cubic argentous oxide (space group Pn-3m) was studied in PET-MAD-S 1.6 (machine-learned potential), where its V/N equals 18 Å3/atom. Experimentally, Ag2O (Pn-3m) has a volume of 17.50 Å³/atom (diffraction).
aluminium antimonide was studied in DFT (PBEsol), where its V/N equals 30 Å3/atom. Experiment gives it a volume of 28.86 Å³/atom (diffraction).
A two-dimensional crystal of ordered ReSe0.5S1.5 was studied in DFT-LDA (remark: doubtful), where its work function equals 4.5 eV.
Within rev-vdW-DF2, Cd3Se2SnTe2 (space group Pm) (on the lattice of SnGe3Se2Te2) is found to have a density of electronic states g(E) within roughly 0.2 eV on either side of the Fermi level of 0.228 states/eV per atom.
sarcopside-type Ni3O8P2 (space group P2_1/c) (at 9 GPa) was studied in hybrid DFT (HSE06), where its total magnetic moment per atom equals 0.5 Bohr magnetons per atom.
ordered Sc0.25In0.5Al0.25N (space group Cm) was studied in PBE+D2 (remark: doubtful), where its hole conductivity effective mass (directional harmonic mean) equals 1.232 mₑ.
alpha-germanium monotelluride (+3% biaxial strain in the (0001) plane) was studied in DFT (PBE), where its lowest optical phonon frequency at Γ (imaginary shown as negative) equals 49.13 cm-1.
Within DFT (PBE), lutetium orthoniobate (space group P-4m2) is found to have a V/N of 12 Å3/atom.
Within DFT (PBEsol), Ca3In (space group Fm-3m) (-2% biaxial strain in the (001) plane) is found to have a calculated band gap of 0.0 eV.
Within DFT (PBE), HfCo2 (space group Fd-3m) (at 9 GPa) is found to have a calculated band gap of 0.0 eV.
Hf2ZrTiN4 (space group C2/m) (+3% shear strain between [001] and [010]) was studied in DFT (r2SCAN), where its density of electronic states g(E) within roughly 0.2 eV on either side of the Fermi level equals 0.360 states/eV per atom, its energy difference ΔE with respect to the unstrained lattice equals 5.401 meV per atom and its σ_shear equals 5.100 GPa.
ordered Sn0.25Ge0.75 (space group C2/m) was studied in DFT (PBE), where its E_form equals 0.1 eV per atom.